orthorhombic strontium zirconium trioxide [Pnma, orthorhombic] / DFT (PBE) / calculated band gap: 3.74 eV
PtGe<sub>2</sub> (platinum digermanide) [Pnnm, orthorhombic] / DFT (PBEsol) / volume: 17.4 Å³ per atom; vs measured: volume = 17.39 Å³/atom (diffraction)
GaAl(010) surface [Cm, monoclinic], film 7.4 angstroms in thickness / DFT (PBEsol) / mean distance to the nearest neighbour: 2.785 Å / distance between the film's outermost nuclei: 5.837 Å / shortest distance between two atoms: 2.758 Å
half-Heusler ZrPdSn(110) surface, film 11.2 angstroms in thickness / vdW-DF-cx / calculated band gap: 0.00 eV
NbS2 [P63/mmc] / DFT-LDA / density of states within about 0.2 eV of the Fermi level: 0.851 states/eV per atom
In<sub>5</sub>Ga<sub>3</sub>P<sub>3</sub>Sb<sub>5</sub> [Pm, monoclinic] / SevenNet-l3i5 (machine-learned potential) / formation energy: -0.15 eV per atom
InTeI [P2<sub>1</sub>/c, monoclinic], two-dimensional crystal, layer number N = 1 / PET-OMAD-S+D3(BJ) (machine-learned potential) / cleavage energy: 0.40 J/m²
Ga<sub>3</sub>AlAs<sub>4</sub> [Amm2, orthorhombic], Bi substituting for As (Bi<sub>As</sub>) (next to 4 Ga), substitution level 1/16 / PET-OMAD-S (machine-learned potential) / substitution energy: 1.08 eV